Experiment gives Fe (Fm-3m) a volume of 11.89 Å³/atom (diffraction). Within PBE, γ-Fe (remark: not the ground state) is found to have a mean atomic volume of 10.7 Å^3/atom.

Within r2SCAN, monoclinic SrHf5 (P2/m, No. 10) ([010] axis strained uniaxially by +2.25%) is found to have an electronic density of states near the Fermi level (within about 0.2 eV) of 1.131 states/eV per atom, an E_strained − E_unstrained of 4.224 meV atom⁻¹ and an axial stress under uniaxial loading (tensile positive) of 2.528 GPa.

As measured, unstrained CdTe (F-43m) has a highest zone-centre phonon of 141 cm⁻¹ (Raman scattering). Within PBEsol, cubic CdTe (+1% (110) biaxial strain, out-of-plane dimension fixed) (remark: without LO-TO splitting) is found to have a highest-frequency Γ mode without LO–TO splitting of 137 cm^-1.

Measurements on Li (P63/mmc) find a volume of 21.34 Å³/atom (78 K, diffraction). hcp Li (P63/mmc) was studied in LDA, where its mean atomic volume equals 18.6 Å^3/atom.

Within MACE-MPA-0 (machine-learned potential), cubic ordered In0.75Ga0.25As (P-43m, No. 215) is found to have a mean atomic volume of 28.2 Å^3/atom.

Within PBE, cubic PdSn (Pm-3m, No. 221) is found to have an electronic density of states near the Fermi level (within about 0.2 eV) of 0.447 states/eV per atom and an average Fermi velocity of 8.349 10⁵ m/s.

Within PBE, Pb2HfTiO6 (P4/mmm) is found to have a mean atomic volume of 13.4 Å^3/atom.

As measured, LaCo5 (P6/mmm) has a saturation moment per atom of 1.18 μB (CaCu5 type, 4.2 K). Within vdW-DF2, CaCu5-type LaCo5 is found to have a total magnetic moment per atom of 1.14 μB/atom.

orthorhombic GaAl6NAs6 (Imm2, No. 44) was studied in PBE+D3, where its reciprocal of the direction-averaged inverse hole effective mass equals 0.211 m0.

Within PBE0@PBE, monoclinic In2Si2O7 (C2/m, No. 12) (in the In2Ge2O7 lattice) is found to have a theoretical VBM–CBM gap of 4.40 eV.

Experimentally, BP (F-43m) has a shear modulus of 136 GPa and a Young's modulus of 324 GPa. hexagonal BP (P63/mmc, No. 194) was studied in r2SCAN+rVV10, where its arithmetic mean of the Voigt and Reuss shear moduli equals 50.09 GPa, its isotropic Young's modulus in the Voigt–Reuss–Hill (VRH) scheme equals 122.2 GPa, its C11 equals 420.6 GPa, its C12 equals 110.3 GPa, its C13 equals -1.11 GPa and its C33 equals 27.26 GPa.

When CuInS2 (I-42d) is measured, the highest zone-centre phonon is 328 cm⁻¹ (infrared spectroscopy). hexagonal CuInS2 (P63/mmc, No. 194) was studied in SevenNet-0 (machine-learned potential) (remark: without LO-TO splitting), where its highest-frequency Γ mode without LO–TO splitting equals 406 cm^-1.